{"formula": "hcp palladium", "sg": "P6_3/mmc", "case": "started as hcp", "xc": "DFT-PBE", "bulk modulus K [GPa]": 166, "measured": "Pd (phase not stated): bulk modulus 191.6 GPa (single crystal, 220 K, from cubic single-crystal elastic constants)"}
{"formula": "AlCu", "sg": "Pm-3m", "case": "on the lattice of RhAl", "xc": "DFT (LDA)", "N(E) within ~0.2 eV of EF [states/eV per atom]": 0.325, "mean Fermi speed [10⁵ m/s]": 9.025, "c11 [GPa]": 110.2, "c12 [GPa]": 123.8, "c44 [GPa]": 44.29}
{"formula": "HgZnSe2", "sg": "R3m", "xc": "DFT (LDA)", "remark": "without LO-TO splitting", "highest-frequency Γ mode without LO–TO splitting [1/cm]": 217}
{"formula": "Mg8S7Se", "sg": "P3m1", "case": "+0.5% uniaxial strain along [0001]", "xc": "DFT-r2SCAN", "CBM effective mass [m₀]": 0.27}
{"formula": "Al2GaO6Sc", "sg": "R3", "case": "R3 order with 38% unlike pairs", "xc": "SevenNet-l3i5 (machine-learned potential)", "cell volume per atom [Å³ per atom]": 9.8}
{"formula": "AsB2Ga2N3", "sg": "Pmm2", "case": "at 6 GPa", "xc": "DFT (LDA)", "computed lowest direct bandgap [eV]": 1.007}
{"formula": "Al3AsSb2", "sg": "P3m1", "xc": "HSE06@PBE", "computed lowest direct bandgap [eV]": 0.746}
{"formula": "HfS4Zr", "case": "sheet, +1.5% biaxial strain in its plane", "xc": "DFT-PBEsol", "ionization potential [eV]": 6.48}
{"formula": "Co6Ge6Ti", "sg": "P6/mmm", "case": "+1% biaxial strain in the (11-20) plane", "xc": "DFT-PBEsol", "lattice parameter along the a axis [Å]": 4.991, "c lattice constant [Å]": 7.717, "calculated density [g/cc]": 8.421, "mean nearest-neighbor separation [Å]": 2.435, "minimum distance from Ge to its nearest neighbors [Å]": 2.394, "longest center-to-vertex distance in the Ge coordination polyhedron [Å]": 2.579}
{"formula": "caesium lead chloride", "sg": "I4/mcm", "xc": "DFT-HSE06", "computed electronic band gap [eV]": 3.15}
{"formula": "GeNi2Pd2Si3", "sg": "Pm", "case": "-3.6% biaxial strain in the (010) plane", "xc": "DFT-PBE", "cell volume per atom [Å³ per atom]": 13.8}
{"formula": "Cd2ZnS3", "sg": "Imm2", "case": "at 1.5 GPa", "xc": "r2SCAN+D4", "ε(0)": 8.6}
{"formula": "CsCl-type caesium iodide", "case": "-3.6% biaxial strain in the (110) plane", "xc": "DFT-PBEsol", "energy relative to the unstrained structure [meV per atom]": 11.63, "mean in-plane stress σ∥ (positive = tensile) [GPa]": -1.246}
{"formula": "β′-AlNi2Ti", "xc": "WC", "formation energy [eV atom⁻¹]": -0.66}
{"formula": "MgO5Zn4", "sg": "R3m", "case": "+1% biaxial strain in the (0001) plane", "xc": "SevenNet-0 (machine-learned potential)", "energy relative to the unstrained structure [meV per atom]": 1.765, "mean in-plane stress σ∥ (positive = tensile) [GPa]": 2.268}
{"formula": "AlIn2N3", "sg": "Cmc2_1", "case": "+1.5% biaxial strain in the (100) plane", "xc": "SevenNet-0 (machine-learned potential)", "energy relative to the unstrained structure [meV per atom]": 5.575, "mean in-plane stress σ∥ (positive = tensile) [GPa]": 4.166}
{"formula": "CdPbPt", "sg": "Imma", "xc": "DFT-PBE", "N(E) within ~0.2 eV of EF [states/eV per atom]": 0.376}
{"formula": "manganese diboride", "sg": "P6/mmm", "case": "-2.4% biaxial strain in the (11-20) plane", "xc": "MACE-MPA-0 (machine-learned potential)", "remark": "not the ground state; without LO-TO splitting", "highest-frequency Γ mode without LO–TO splitting [1/cm]": 926}
{"formula": "CdHgTe2", "sg": "F-43m", "xc": "rev-vdW-DF2", "cell volume per atom [Å³ per atom]": 36.5}
{"formula": "Nb3W3C5", "sg": "Cm", "case": "-1.6% biaxial strain in the (001) plane", "xc": "DFT-PBEsol", "N(E) within ~0.4 eV of EF [states/eV per atom]": 0.432}
{"formula": "CeGa2Pd2", "sg": "P4/nmm", "case": "+1.5% biaxial strain in the (110) plane", "xc": "DFT-r2SCAN", "magnetization M [μ_B/atom]": 0.18}
{"formula": "Al3Ga2In3P8", "sg": "Cm", "case": "-0.75% biaxial strain in the (001) plane", "xc": "DFT-PBEsol", "cell volume per atom [Å³ per atom]": 21.8}
{"formula": "Mg2GeSiO6", "sg": "Cc", "xc": "SevenNet-0 (machine-learned potential)", "cell volume per atom [Å³ per atom]": 10.9}
{"formula": "NaCl-type caesium fluoride", "xc": "GW (G₀W₀@PBE)", "computed electronic band gap [eV]": 8.22, "measured": "band gap 9.9 eV"}
{"formula": "Hf2Ti2CN3", "sg": "Pmm2", "case": "+1.5% biaxial strain in the (010) plane", "xc": "DFT-PBE", "longest center-to-vertex distance in the C coordination polyhedron [Å]": 2.283, "strain perpendicular to the (010) plane [%]": -0.710}
{"formula": "AlCoHo", "sg": "Amm2", "xc": "DFT-PBE", "remark": "4f levels left out", "computed band gap on the k-point mesh, which may exceed the true gap (0 if below 0.1 eV) [eV]": 0.00}
{"formula": "C6Ta5Ti", "sg": "Cmmm", "case": "+0.75% uniaxial strain along [100]", "xc": "PET-MAD-S 1.6 (machine-learned potential)", "energy relative to the unstrained structure [meV per atom]": 1.109, "tension-positive uniaxial stress [GPa]": 4.259}
{"formula": "MnO3Zr", "sg": "R3c", "xc": "DFT-r2SCAN", "remark": "doubtful", "CBM effective mass [m₀]": 2.06}
{"formula": "PtS4V", "sg": "P-3m1", "case": "on the lattice of SnPtS4", "xc": "rev-vdW-DF2", "N(E) within ~0.2 eV of EF [states/eV per atom]": 0.579, "spin polarization around the Fermi energy [%]": 79.13, "maximum spin magnetic moment on a single atom [μ_B]": 1.270}
{"formula": "melilite-type Ge2MnO7Sr2", "xc": "PBE+U", "maximum spin magnetic moment on a single atom [μ_B]": 4.580, "measured": "ordered moment 3.99 μB (for Mn, 2.5 K, neutron powder diffraction)"}
{"formula": "wurtzite copper monochloride", "case": "+1% uniaxial strain along [1-100]", "xc": "DFT-PBE", "energy relative to the unstrained structure [meV per atom]": 0.145, "tension-positive uniaxial stress [GPa]": 0.302}
{"formula": "Co2Cu2Ni3", "sg": "R3m", "case": "-3% biaxial strain in the (0001) plane, other dimensions held", "xc": "DFT-PBE", "mean nearest-neighbor separation [Å]": 2.426, "minimum distance from Cu to its nearest neighbors [Å]": 2.426, "longest center-to-vertex distance in the Cu coordination polyhedron [Å]": 2.549}